Within r²SCAN, the (100) surface of Pt2Bi3Sb (P21) is found to have an E_vac − E_F of 4.26 eV.
Within HSE06, ordered Mg0.75Zn0.25S (P-43m) is found to have a calculated band gap E_g of 4.12 eV.
Measurements on Bi2O3 (P21/c) find a band gap of 2.85 eV (α, monoclinic). α-bismuth(III) oxide (P21/c) was studied in G0W0 with spin-orbit coupling, where its calculated band gap E_g equals 3.27 eV.
Cd2GeSiAs4 (I-4) was studied in phonons at Γ and the response to a field (r2SCAN+rVV10), where its DC dielectric constant specified in the AMSET settings equals 15.0 and its polar phonon effective energy ħω_eff equals 25 meV.
Within r²SCAN, an Al3Ca2Rh(11-20) slab (P63/mmc) is found to have an E_vac − E_F of 3.50 eV.
Within HSE06, Rb2Sn2O3 (R-3m) is found to have a calculated minimum direct band gap of 1.74 eV.
Bi4TeS2 (R-3m) was studied in r2SCAN+D4, with independent particles, where its 248 nm k value of the film equals 2.45 and its refractive index n of the film at 248 nm equals 1.07.
Within rev-vdW-DF2, Sn2Te3 (R-3m) is found to have an enthalpy of formation of -0.21 eV per atom.
Within r²SCAN, Ca3IrO6 (P21/c) is found to have a modulus of rigidity (G) of 62 GPa and a modulus of elasticity in tension of 160 GPa.
Measurements on C3Ca2Na2O9 (Amm2) find a density of 2.6 g/cm³ (shortite, printed as specific gravity). Within r2SCAN+rVV10, shortite C3Ca2Na2O9 is found to have a mass per unit volume of 2.69 g/cm³, a formation energy ΔE_cp relative to the most competing phases of -10 meV per atom and an E_coh of 5.73 eV per atom.
BaO3Zn2 (Immm) was studied in r2SCANh, where its enthalpy of formation equals -2.05 eV per atom.
Within r²SCAN, a MgCu2-type Fe2Sc(210) slab is found to have a surface formation energy of 2.12 J m⁻².
As measured, CaCuGe (Pna21) has a volume of 19.46 Å³/atom (diffraction). Within r²SCAN, CaCuGe (P-6m2) is found to have a volume per atom of 19.9 Å^3/atom.
Within the Boltzmann equation for a metal (r2SCAN, scaled by Ziman's formula, with PBEsol's spin-orbit correction), IrLi (P-6m2) is found to have a phonon contribution to the resistivity at 77 K from Ziman's formula with the r2SCAN functional and any spin-orbit coupling (SOC) correction of 2.79 μΩ-cm.
Within r²SCAN, Ca5O6Sr (C2/m) is found to have a volume per atom of 14.3 Å^3/atom.
Within r²SCAN, a CaSrTl(112) slab (Pnma) is found to have an E_vac − E_F of 2.93 eV.
a MoNb2Ti3(310) slab (C2/m) was studied in r²SCAN, where its E_vac − E_F equals 4.46 eV.
InLa3S6 (R-3) was studied in DD-RSH-CAM with spin-orbit coupling, where its calculated DD-RSH-CAM E_g(min. direct) − E_g(fundamental) equals 0.09 eV.
ordered Hg0.5Cd0.5O (C2/m) was studied in r2SCAN+rVV10, where its enthalpy of formation equals -0.90 eV per atom.
Within r²SCAN, As2LaPt8 (C2/m) is found to have a r2SCAN electron-phonon resistivity at 300 K in the lowest-resistivity direction of 30.59 μΩ-cm.
Within Boltzmann equation in r2SCAN, with Ag's mass set to 6.9, chalcopyrite silver aluminium telluride (temperature: 300, grain: 20, mass of: Ag, mass: 6.9) is found to have a mean phonon thermal conductivity κ_ph for 20 nm grains at 300 K from the Boltzmann transport equation with r2SCAN force constants and an altered mass for one atomic species of 1.39 W/m·K.
Within Boltzmann equation in r2SCAN+rVV10, ordered KTe0.5Se1.5 (P21/c) is found to have a fractional contribution of intermode tunnelling to κ_ph at T = 300 K from the phonon Boltzmann equation in r2SCAN of 25.00 %, a ratio of maximum to minimum directional lattice thermal conductivity at 300 K from the Boltzmann transport equation with the r2SCAN functional of 2.29, a lowest principal lattice thermal conductivity at 300 K from the phonon Boltzmann equation with r2SCAN force constants of 0.36 W/m·K, a r2SCAN BTE mode-averaged phonon linewidth normalized by frequency at 300 K of 4.50 % and an average lattice thermal conductivity at 300 K (r2SCAN+rVV10) of 0.60 W/m·K.
Within PBEsol, HfPtGe (Pnma) is found to have a mass per unit volume of 14.95 g/cm³, a formation energy ΔE_cp relative to the most competing phases of 21 meV per atom and a Fermi-level density of states of 0.07 per eV per atom.
Y2Hf2O5S2 (I4/mmm) was studied in r2SCAN with independent particles and HSE06's gap, where absorption reaches 1 per μm, where its photon energy at which the absorption coefficient reaches 1 μm⁻¹ equals 3.78 eV.